First-principles data

TiN in Fm-3m, lattice parameters set to ZrN values by DFT-PBEsol -> computed bandgap 0.00 eV [lab value: unstrained TiN (rock-salt (B1), Fm-3m): band gap 0 eV (a metal, no gap)]
rhombohedral Sb in R-3m by MACE-MPA-0 (machine-learned potential) -> volume 32.4 A^3/atom [lab value: volume 30.14 Å³/atom (diffraction)]